[DFT-PBE] HoAu3 (Pmmn): cell volume per atom = 20.0 A^3/atom; vs measured: volume = 19.13 Å³/atom (diffraction)